Simulation summary

compound & space group & case & experiment & method & remark & result \\
\hline
Sr3P4 & Fdd2 & (010) surface, 12.9 Å film & - & PBE0@PBE & - & calculated minimum direct band gap 2.231 eV \\
Ag₂Se (010) surface & Cmcm & 15.5 Å film & - & GGA-PBE & - & ionisation energy 5.13 eV \\
ordered Ge₀.₅Si₀.₅O₂ (001) surface & P2₁/c & 4.7 Å film & - & GGA-PBEsol & - & ionisation energy 8.25 eV \\
Ti₃Co₂NiSi₂Ge & Pm & - & - & GGA-PBE & - & crystal density 6.227 g/cm3; ⟨d_NN⟩ 2.423 Å; lattice parameter a 6.104 Å; lattice constant b 3.694 Å; unit cell dimension c 6.109 Å; lattice parameter β (conventional cell) 119.6 deg \\
Al5InAs5P & Cm & - & - & GGA-PBEsol & - & harmonic average of the effective mass of holes over crystal directions 0.223 m₀ \\
rucklidgeite (PbBi₂Te₄) & R3̄m & sheet, 2 layers & - & optB88-vdW & - & cleaving energy 0.36 J m-2 \\
Pb₁₀S₈TeSe & P1̄ & - & - & r²SCAN & doubtful: it includes the strain energy of another functional's geometry & mixing energy relative to Pb₅S₄Se and Pb₅S₄Te in the C2/m structure 2.172 meV per atom \\
antifluorite Be₂B & Fm3̄m & substitutional aluminum impurity at the beryllium site, 1 in 32 & - & GGA-PBEsol & - & electronic density of states near the Fermi level (within about 0.4 eV) 0.255 states/eV per atom \\
In₂AlAs₂Sb (010) surface & Imm2 & 8.7 Å film & - & HSE & - & ionisation energy 5.07 eV \\
θ-Al2O3 & C2/m & (100) surface, 5.8 Å film & Al2O3 (phase not stated): electron affinity 1.92 eV & revPBE & - & E_vac − E_CBM 2.58 eV \\
chalcopyrite AgInS₂ (110) surface & - & 8.4 Å film & bulk AgInS2 (chalcopyrite, I-42d): band gap 1.9 eV (298 K, low-temperature form) & HSE06@PBE & - & calculated minimum direct band gap 2.131 eV \\
ordered PbS₀.₅Se₀.₅ (110) surface & P4/mmm & 6.0 Å film & - & GGA-PBE & - & E_vac − E_CBM 3.00 eV \\
CaFCl & P3m1 & - & CaFCl (P4/nmm): volume 17.23 Å³/atom (diffraction) & PBE+D3(BJ) & - & atomic volume 20.1 A^3/atom \\
Ge2SSe & P21/m & sheet, 2 layers & - & rev-vdW-DF2 & - & cleaving energy 0.55 J m-2 \\
CdMgCl4 & C2/m & sheet, 5 layers & - & PBE0 & - & calculated minimum direct band gap 6.127 eV \\
MnTe & P3̄m1 & neutral tellurium self-interstitial, 36-atom cell & - & GGA-PBE & - & electronic density of states near the Fermi level (within about 0.4 eV) 0.552 states/eV per atom; spin polarization near the Fermi level -3.27 %; M_tot per cell 1.185 μ_B; largest on-site spin moment 3.757 μ_B \\
YSc₂N₃ & Pmmm & substitutional titanium impurity at the yttrium site, 1 in 4 & - & GGA-PBE & - & calculated HOMO-LUMO gap 0.000 eV \\
ordered Ta₀.₂₅Nb₀.₇₅N & P6̄m2 & substitutional tungsten impurity at the tantalum site, 1 in 4 & - & GGA-PBE & - & ΔE_sub 1.52 eV \\
ZrTiCSe & R3m & neutral Ti-on-Zr antisite, 28-atom cell, from the pure elements & - & PET-OMat-S (machine-learned potential) & - & formation energy 0.39 eV \\
In4Ga4As4BiSb3 & R3m & - & - & r2SCAN+D3(BJ)-ATM & - & formation energy from the elements -0.26 eV/atom \\
BaMn₂P₂ (101) surface & I4/mmm & 7.3 Å film & - & GGA-PBE & - & electronic density of states near the Fermi level (within about 0.2 eV) 0.811 states/eV per atom; spin polarization near the Fermi level -48.20 %; largest on-site spin moment 2.896 μ_B \\
GeO₂ & P1 & - & GeO2 (phase not stated): formation enthalpy -536.8 kJ/mol (298 K) & PBEsol+D3 & doubtful: it includes the strain energy of another functional's geometry & formation energy from the elements -1.44 eV/atom \\
fully lithiated graphite (LiC₆) & - & neutral nitrogen interstitial, 42-atom cell, Li-rich & - & GGA-PBE & doubtful: it includes the strain energy of another functional's geometry & formation energy 5.25 eV \\
BVCGe & R3m & - & - & PBE+D3(BJ) & - & formation energy from the elements 0.13 eV/atom \\
In2Al2P3Sb & Amm2 & - & - & GGA-PBEsol & - & effective mass of electrons 0.12 m₀ \\
SnGeS₂Se₂ & C2 & - & - & LDA & doubtful & harmonic average of the effective mass of holes over crystal directions 0.695 m₀ \\
ZrPtS₂Se₂ & P3m1 & neutral selenium on the sulfur site (next to 3 Zr), 24-atom cell, from the pure elements & - & rev-vdW-DF2 & - & formation energy 0.53 eV \\
GeI₂ & - & sheet & - & HSE & - & calculated energy band gap 2.80 eV \\
AlInPAs & I2₁2₁2₁ & - & - & GGA-PBEsol & - & atomic volume 24.4 A^3/atom \\
CsCl-type PdMn & - & - & volume 15.63 Å³/atom (diffraction) & PET-OMat-S (machine-learned potential) & - & atomic volume 15.2 A^3/atom \\
TaMoSe₄ & Cm & sheet, 2 layers & - & GGA-PBE & - & DOS at the Fermi level 0.580 states/eV per atom \\
TaPtS₃Se & P3m1 & substitutional nitrogen impurity at the sulfur site (site 2 of 3), 1 in 12 & - & PBE+D3(BJ) & - & electronic density of states near the Fermi level (within about 0.4 eV) 0.360 states/eV per atom \\